Computed values

1. FePt3Cu2 (Cmmm): PET-OMat-S (machine-learned potential) (remark: without LO-TO splitting) ω_max(Γ) 234 cm^-1
2. cryolite-type sodium hexafluorovanadate(III), zirconium atom occupying a vanadium lattice site (Zr_V), substitution level 1/4: r2SCAN a 5.506 angstrom, lattice constant b 5.770 angstrom, c 9.647 angstrom, mean dopant–neighbour distance over the 6 closest atoms 2.013 angstrom, volume change per atom 3.103 %
3. Ba5Sb3 (P63/mcm), neutral Sb vacancy, 32-atom cell, Sb-rich: vdW-DF2 (remark: doubtful: it includes the strain energy of another functional's geometry) energy of formation 4.32 eV
4. cubic hafnium pyrovanadate (#205), arsenic atom occupying an oxygen lattice site (As_O) (next to 2 V), substitution level 1/28: PBEsol net magnetic moment of the simulation cell (spin only) 1 μB, maximum site-projected spin moment 0.362 μB
5. hexagonal CoIn intermetallic (#191), (10-10) surface, slab thickness = 10.4 Å: r2SCAN magnetization M 0.82 Bohr magnetons per atom
6. ZrSe2 (P-6m2), sheet, 1 layer: HSE06+D3 E_vac − E_CBM 5.41 eV [measured: ZrSe2 (P-3m1): electron affinity 5.02 eV ((001) face, photoemission threshold minus known band gap)]
7. orthorhombic ordered Cd0.75Hg0.25Se (#31), thallium atom occupying a mercury lattice site (TlHg), substitution level 1/4: r²SCAN+rVV10 computed widest band gap in the vicinity of the Fermi level 0.378 eV, computed ε(lowest unoccupied) − ε(highest occupied) 0.000 eV
8. trigonal manganese nickel oxide (Mn2NiO8) (#147), freestanding sheet, 3-layer slab: r²SCAN+rVV10 magnetization M 0.18 Bohr magnetons per atom
9. tetragonal Ta2Co3Al3 intermetallic (#115), iron atom occupying a cobalt lattice site (FeCo) (next to 6 Al, 2 Co and 4 Ta), substitution level 1/12: PBEsol (remark: doubtful) substitution energy 0.13 eV
10. monoclinic tin mercury selenide (Sn5HgSe6) (#12): r2SCAN atomic volume 26.6 Å³ per atom
11. cubic GdHg intermetallic (#221), (1 1 0) surface, slab thickness = 7.8 Å: r2SCAN surface energy σ 0.92 J/m²
12. monoclinic GaIn2TeSe2 (#8), freestanding sheet, 2-layer slab: HISS (remark: doubtful) ionization potential (IP) 5.76 eV
13. CuGe (P63/mmc), (11-20) surface, 11.3 Å film: PBEsol DOS near EF (about ±0.2 eV) 0.395 states/eV per atom
14. tetragonal CrNi2 intermetallic (#139), (0 0 1) surface, slab thickness = 10.7 Å: LDA workfunction 4.34 eV
15. trigonal vanadium tantalum niobium carbide (VTaNbC3) (#156): HSE06 DOS near EF (about ±0.4 eV) 0.328 states/eV per atom
16. hexagonal titanium vanadium sulfide (Ti2VS3) (#182): PET-OMat-S (machine-learned potential) ΔEf -1.26 eV per atom
17. hexagonal tantalum iron germanide (TaFeGe) (#189), aluminum atom occupying a germanium lattice site (AlGe) (next to 6 Fe and 3 Ta), 11.1% Al-doped: HSEsol spin polarisation in the vicinity of the Fermi level 10.33 %, maximum site-projected spin moment 2.621 μB
18. tetragonal tantalum molybdenum nitride (TaMoN) (#129), lithium atom occupying a molybdenum lattice site (LiMo), 25% Li-doped: HSE06 DOS near EF (about ±0.4 eV) 0.291 states/eV per atom
19. orthorhombic hafnium palladium silicide (Hf2PdSi2) (#71), (1 0 0) surface, slab thickness = 5.7 Å: HSE06 DOS near EF (about ±0.2 eV) 0.443 states/eV per atom
20. orthorhombic Nb3MoRu intermetallic (#63), (1 1 0) surface, slab thickness = 8.7 Å: r2SCAN workfunction 3.89 eV
21. monoclinic zirconium titanium ruthenium nitride (Zr2Ti3RuN6) (#12), (0 1 0) surface, slab thickness = 13.8 Å: vdW-DF-C09 workfunction 2.89 eV
22. tetragonal cadmium tin selenide (Cd3SnSe4) (#123), neutral vacant selenium site (VSe) (next to 2 Cd and 4 Sn), 32-atom supercell: r2SCAN average nearest-neighbor outward relaxation at the defect site -0.157 angstrom, max. displacement of host atoms 0.817 angstrom
23. RbO4I (I41/a), (001) surface, 6.5 Å film: HSE06 computed band gap 4.94 eV
24. ilmenite nickel titanate (#148), scandium atom occupying a nickel lattice site (ScNi), 12.5% Sc-doped: r²SCAN-L (remark: not the ground state) net magnetic moment of the simulation cell (spin only) 13 μB, maximum site-projected spin moment 1.550 μB